DFT results

FeF3 [#182]
functional: r2SCAN+U
highest magnetic moment on any atom: 4.08 μB
saturation magnetization: 0.00 T
lowest energy among non-FM spin configurations, referenced to FM: -119 meV per magnetic atom
expt.: FeF3 (Fd-3m): ordered moment = 3.32 μB (for Fe, by neutron scattering); FeF3 (R-3c): saturation magnetisation = 0.00402 T (300 K, weak ferromagnetic moment)

Sr5La2Sc2Ti4V2Sb2O17 [#139]
functional: r²SCAN
highest magnetic moment on any atom: 1.71 μB
saturation magnetization: 0.02 T
absolute value of the spin polarization at E_F: 17 %
lowest energy among non-FM spin configurations, referenced to FM: -136 meV per magnetic atom